DFT results

Calculations on L10 PdFe [P4/mmm] (under 10 GPa) with DFT-r2SCAN yield a DOS near EF (about ±0.2 eV) of 0.573 states/eV per atom, an average band velocity magnitude at EF of 5.308 10⁵ m/s, a spin polarization around the Fermi energy of -55.97 % and a largest single-site spin moment (m_max) of 3.170 Bohr magnetons. When PdFe (P4/mmm) at ambient pressure is measured, the ordered moment is 3.01 μB (for Fe, extrapolated from room temperature to 0 K, by neutron diffraction).